monoclinic AlO7Si2Tb (space group P2_1/c, #14)
functional: r2SCAN+rVV10
compression modulus: 171 GPa

cubic HgMg3S4 (space group P-43m, #215)
functional: a calculation of effective masses (r2SCAN on HSE06's structure, without spin-orbit coupling)
magnitude of the exchange splitting of the conduction band edge: 0.00 eV
splitting between the lowest and next conduction bands at the conduction band minimum: 1.80 eV
smallest separation ΔE_min to the next band for near-edge hole states: 0.00 eV
effective hole mass mh* along the direction of smallest mass: 1.35 mₑ
largest principal effective mass of holes: 1.35 mₑ
abs(Ev↑ − Ev↓): 0.00 eV

trigonal As2HgO6 (space group P-31m, #162)
functional: r2SCAN
rigidity modulus: 45 GPa
modulus of elasticity: 122 GPa

monoclinic CuPd6Sb (space group C2/m, #12), (31-2) face
functional: r2SCAN
surface formation energy: 1.31 J m-2

rhombohedral Ca8F48Pt7Si (space group R-3, #148)
functional: r2SCAN0
E_f: -2.83 eV/atom

LaLu6In5O18 (space group Cm)
functional: r2SCANh
E_f: -2.95 eV/atom

orthorhombic La3Sn2Zn2 (space group Immm, #71)
functional: r2SCAN+rVV10
maximum on-site magnetic moment: 0.21 μ_B
Js: 0.00 T
magnitude of the spin polarization at the Fermi level: 0.00 %
magnetic energy difference ΔE = E_other − EFM (lowest-energy other order): -11 meV per magnetic atom

tilasite (AsCaFMgO4)
functional: r2SCANh
calculated min. direct gap: 6.16 eV
ρ: 3.83 g/cm3
energy relative to the most stable decomposition products: -31 meV atom⁻¹
experimental value: density = 3.77 g/cm³ (tilasite, single crystal)

CaDy2Te4 (space group P2/m)
functional: r2SCAN
rigidity modulus: 24 GPa
modulus of elasticity: 58 GPa

Ti5VRh6 (space group Immm)
functional: r2SCAN
rigidity modulus: 79 GPa
modulus of elasticity: 210 GPa

cubic B6Ni20Sn3 (space group Fm-3m, #225), (100) face, spin-restricted
functional: RPBE
surface formation energy: 1.68 J m-2

tetragonal AlFe5Mn2 (space group I4/mmm, #139), neutral iron vacancy (VFe)
functional: r2SCAN with the RPA's correction
RPA-corrected iron vacancy formation energy: 1.31 eV

Mn2Pd3 (space group I4/mmm), (105) surface
functional: RPBE
remark: on (105), with the saddle 1.23 eV below the gas
RPBE energy barrier for dissociative chemisorption of O2(g): 0.00 eV

Ag2HgGeTe4 (space group I-4), temperature: 300
functional: Boltzmann equation in PET-MAD, on a structure that the potential relaxed and DFT didn't
average phonon broadening relative to mode frequency at 300 K from the BTE with a machine-learning force field: 8.24 %

tetragonal GaLa2Ni4Si3 (space group P4mm, #99)
functional: r2SCAN
compression modulus: 114 GPa

orthorhombic lithium thiophosphate (space group Pmn2_1, #31), (010) face
functional: r2SCAN+rVV10
semilocal ionization energy: 6.27 eV
semilocal electron affinity χ = E_vac − EC: 3.16 eV

cubic CdIn2S2Se2 (space group F-43m, #216), (310) face
functional: r2SCAN
surface formation energy: 0.49 J m-2

orthorhombic Cu2GeSeTe2 (space group Imm2, #44)
functional: r2SCAN
rigidity modulus: 25 GPa
modulus of elasticity: 67 GPa

rhombohedral AlBiCdTe (space group R3m, #160)
functional: the study of doping limits (r2SCAN+rVV10, against HSE06's band edges)
depth of the n-type pinning level below the bottom of the conduction band: -0.40 eV

orthorhombic Cu2GeSe2Te (space group Imm2, #44)
functional: r2SCAN
rigidity modulus: 29 GPa
modulus of elasticity: 75 GPa

hexagonal CdMg2Se2Te (space group P6_3mc, #186), (21-30) face
functional: r2SCAN+rVV10
surface formation energy: 0.46 J m-2

monoclinic ClGdH2O2 (space group P2_1/m, #11)
functional: r2SCAN+U ΔSCF, scaled to measurement
estimated E_abs (Ce³⁺, lowest 4f→5d): 3.97 eV

tetragonal Ag8Ga4Sr (space group I4/mmm, #139)
functional: a learned potential, on slabs that it relaxed and DFT didn't
⟨γ⟩_Wulff (MLIP-relaxed slabs, not DFT-relaxed): 1.11 J m-2
surface area share of the dominant form in the equilibrium morphology (slabs relaxed by ML potential, not DFT): 19 %
equilibrium morphology flatness from MLFF-optimised slabs without DFT re-optimisation: 1.113
elongation of the Wulff construction from slabs optimized with a machine learning interatomic potential but not with DFT: 1
ECS sphericity from MLFF-relaxed slabs without DFT relaxation: 0.98

tetragonal BaMn2P2 (space group I4/mmm, #139)
functional: r2SCAN
maximum on-site magnetic moment: 3.71 μ_B
Js: 0.00 T
experimental value: ordered moment = 4.2 μB (ThCr2Si2-type tetragonal, powder, for Mn, neutron diffraction)

Sc2RuGeSi (space group C2/m)
functional: r2SCAN+rVV10
elongation of the equilibrium crystal shape: 1.25
degree of flatness of the equilibrium particle shape: 1.076
fraction of the Wulff shape covered by the predominant {hkl} family: 23 %
average surface energy γ_avg of the Wulff particle: 1.76 J m-2
formation energy at a particle size of 5 nm: -0.703 eV/atom
Wulff shape sphericity Ψ: 0.92

cubic KPd2 (space group Fd-3m, #227), (111) face
functional: r2SCAN
work function φ: 2.40 eV

TiAu2 (space group I4/mmm), no spin
functional: r2SCAN
ρ: 14.55 g/cm3
cohesive energy (E_coh): 4.31 eV/atom
total density of states (TDOS) at EF: 0.708 per eV per atom

monoclinic AlCeCo (space group C2/m, #12)
functional: r2SCAN
ρ: 6.79 g/cm3
energy relative to the most stable decomposition products: -56 meV atom⁻¹
cohesive energy (E_coh): 4.56 eV/atom
total density of states (TDOS) at EF: 0.71 per eV per atom

Li3SbO4 (space group P2/c)
functional: r2SCAN
magnetic moment: 0.00 Bohr magnetons per atom

BiMnO3 (space group C2/c)
functional: r2SCAN+U
atomic volume: 12.5 Å³/atom

orthorhombic lithium cobalt arsenate (space group Pnma, #62)
functional: r2SCAN+U
magnetic moment: 0.00 Bohr magnetons per atom

CuZnGaSe3 (space group Cm)
functional: the study of doping limits (r2SCAN, against HSE06's band edges)
depth of the n-type pinning level below the bottom of the conduction band: 0.32 eV
VBM-referenced Fermi energy at the hole-doping limit: -0.07 eV